First-principles data

Crystal & Symmetry & Method & Result & experiment \\
\hline
Hf2O(PO4)2 & Cmce & DFT-r2SCAN & stiffness matrix element C$_{44}$ 62.5 GPa; stiffness matrix element C$_{55}$ 62.2 GPa; stiffness matrix element C$_{66}$ 45.6 GPa & - \\
monoclinic barium cerium niobate & C2/m, #12 & r2SCAN+U & stiffness matrix element C$_{11}$ 219 GPa; stiffness matrix element C$_{12}$ 74.0 GPa; stiffness matrix element C$_{13}$ 99.9 GPa; stiffness matrix element C$_{22}$ 206 GPa; stiffness matrix element C$_{23}$ 107 GPa; stiffness matrix element C$_{33}$ 211 GPa & - \\
monoclinic Sr$_4$RhPt & C2/c, #15 & DFT-r2SCAN & stiffness matrix element C$_{46}$ 2.9 GPa & - \\
CaWO4 & I41/a & DFT-r2SCAN & stiffness matrix element C$_{11}$ 153 GPa; stiffness matrix element C$_{12}$ 66.9 GPa; stiffness matrix element C$_{13}$ 48.3 GPa; stiffness matrix element C$_{33}$ 135 GPa; stiffness matrix element C$_{44}$ 34.0 GPa; stiffness matrix element C$_{66}$ 42.2 GPa & C11 = 141 GPa (scheelite, single crystal, 298 K), C12 = 62.6 GPa (tetragonal, single crystal, 298 K), C13 = 50.4 GPa (single crystal, 293 K), C33 = 125 GPa (scheelite, single crystal, 298 K), C44 = 34 GPa (single crystal, 293 K), C66 = 45.1 GPa (at 300 K) \\